Simulation summary

1. SnSi11 (space group Cm), neutral Si vacancy (site 11 of 11), 36-atom cell: DFT-PBE computed largest energy gap near the Fermi level 0.285 eV, computed HOMO-LUMO gap 0.285 eV
2. sphalerite (ZnS): hybrid DFT (HSE06) computed largest energy gap near the Fermi level 3.386 eV, computed HOMO-LUMO gap 3.386 eV; vs measured: band gap = 3.66 eV (zincblende, 300 K)
3. Li2CuW2O8 (space group P-1), N substituting for O (next to 1 Li and 1 W), 12.5% N: PBE0 computed largest energy gap near the Fermi level 2.264 eV, computed HOMO-LUMO gap 2.064 eV
4. willemite-II Si3N4: PBE0 computed largest energy gap near the Fermi level 6.252 eV, computed HOMO-LUMO gap 6.252 eV; vs measured: Si3N4 (amorphous): band gap = 5.0 eV (approximate value)
5. hexagonal ordered Sn1.5Ge1.5N4 (space group #174), C atom occupying a N lattice site (next to 1 Ge and 2 Sn), 1 in 16: HSE06@PBE computed largest energy gap near the Fermi level 1.747 eV, computed HOMO-LUMO gap 1.747 eV, M_tot per cell 1 μ_B, highest spin magnetic moment among all atomic sites 0.241 μ_B
6. rutile SnO2 (space group #136): hybrid DFT (HSE06) computed largest energy gap near the Fermi level 2.350 eV, computed HOMO-LUMO gap 2.350 eV; vs measured: band gap = 3.59 eV (rutile)
7. Zr2Sn2S7Se (space group Cm), neutral S vacancy (site 3 of 5), 24-atom cell: HSE06@PBE computed largest energy gap near the Fermi level 0.951 eV, computed HOMO-LUMO gap 0.951 eV
8. Al4GeO8 (space group C2/m), neutral Al vacancy (4-fold site), 26-atom cell: PBEsol+D3(BJ) computed largest energy gap near the Fermi level 3.492 eV, computed HOMO-LUMO gap 0.025 eV
9. orthorhombic MnNiF4 (space group #65), Cu atom occupying a Ni lattice site, 1 in 4: DFT-PBEsol computed largest energy gap near the Fermi level 0.597 eV, computed HOMO-LUMO gap 0.000 eV
10. orthorhombic TiSiO4 (space group #65), neutral Si monovacancy, 24-atom cell: hybrid DFT (HSE06) computed largest energy gap near the Fermi level 1.725 eV, computed HOMO-LUMO gap 0.466 eV, M_tot per cell 4 μ_B, highest spin magnetic moment among all atomic sites 0.911 μ_B
11. monoclinic ordered Ge0.25Sn0.75O2 (space group #10), neutral Sn-on-Ge antisite defect, 48-atom cell: HSE06@PBE computed largest energy gap near the Fermi level 2.927 eV, computed HOMO-LUMO gap 2.927 eV
12. MgZn2S3 (space group P3m1), neutral Zn vacancy (site 2 of 2), 24-atom cell: DFT-PBEsol (remark: doubtful: the moment doesn't fit the electron count, so bands are partly filled on this k-mesh) computed largest energy gap near the Fermi level 2.236 eV, computed HOMO-LUMO gap 0.000 eV
13. monoclinic Y2Sc4In2CN7 (space group #8), close pair: hybrid DFT (HSE06) (remark: doubtful: the moment doesn't fit the electron count, so bands are partly filled on this k-mesh) computed largest energy gap near the Fermi level 0.370 eV, computed HOMO-LUMO gap 0.000 eV, M_tot per cell 1.25 μ_B, highest spin magnetic moment among all atomic sites 0.538 μ_B
14. molybdenite (MoS2) (space group #194): DFT (r2SCAN) computed largest energy gap near the Fermi level 0.881 eV, computed HOMO-LUMO gap 0.881 eV
15. rhombohedral HfSiC2 (space group #160), Y atom occupying a Hf lattice site, under +2.25% of biaxial strain in the (0001) plane (on the ordered crystal's own axes), 1 in 7: DFT-PBE computed largest energy gap near the Fermi level 0.964 eV, computed HOMO-LUMO gap 0.125 eV
16. orthorhombic HfGeO4 (space group #65): HSE06@PBE computed largest energy gap near the Fermi level 3.185 eV, computed HOMO-LUMO gap 3.185 eV
17. wurtzite LiI, neutral Li self-interstitial, under -1.2% of biaxial strain in the (0001) plane, 36-atom cell: hybrid DFT (HSE06) computed largest energy gap near the Fermi level 3.719 eV, computed HOMO-LUMO gap 1.429 eV, M_tot per cell 1 μ_B, highest spin magnetic moment among all atomic sites 0.085 μ_B; vs measured: LiI (P63mc): optical gap = 6.12 eV (film, exciton spectrum)
18. monoclinic Ga2AlAs3 (space group #8), under -1.6% of biaxial strain in the (10-10) plane ({211} on the underlying cubic axes): DFT (r2SCAN) computed largest energy gap near the Fermi level 1.080 eV, computed HOMO-LUMO gap 1.080 eV
19. rock-salt BaS (space group Fm-3m), La substituting for Ba, 6.25% La: hybrid DFT (HSE06) computed largest energy gap near the Fermi level 2.695 eV, M_tot per cell 1 μ_B, highest spin magnetic moment among all atomic sites 0.038 μ_B; vs measured: undoped BaS (Fm-3m): band gap = 3.88 eV
20. orthorhombic Sr2PdO3 (space group #71), neutral O monovacancy (next to 2 Pd), 30-atom cell: DFT-PBE (remark: doubtful) computed largest energy gap near the Fermi level 0.398 eV
21. Ti5SiN8 (space group I-4), Al substituting for Ti (site 1 of 2), 1 in 10: mBJ computed largest energy gap near the Fermi level 1.571 eV, computed HOMO-LUMO gap 0.000 eV
22. Zr3Ge3N8 (space group C2), Ga substituting for Ge (site 2 of 2), 1 in 6: HSEsol computed largest energy gap near the Fermi level 2.061 eV, computed HOMO-LUMO gap 0.280 eV, M_tot per cell 1 μ_B, highest spin magnetic moment among all atomic sites 0.259 μ_B
23. α-AlF3, neutral Al monovacancy, 32-atom cell: HSE06@PBE computed largest energy gap near the Fermi level 8.623 eV, computed HOMO-LUMO gap 0.702 eV, M_tot per cell 3 μ_B, highest spin magnetic moment among all atomic sites 0.335 μ_B; vs measured: undoped AlF3 (R-3c): band gap = 11.0 eV (approximate value)
24. orthorhombic ordered Sn0.25Ge0.125Si0.625 (space group #35): SCAN computed largest energy gap near the Fermi level 0.381 eV, computed HOMO-LUMO gap 0.381 eV